According to DFT-HSE06, a S-for-N substitution (4-fold site) in TaLaN2O (No. 26) (substitution level 1/16) has a calculated maximum gap around the Fermi energy of 1.858 eV and a calculated E_gap (HOMO-LUMO) of 0.000 eV. As measured, undoped TaLaN2O (alloy, C2/m) has a band gap of 1.9 eV (optical measurement).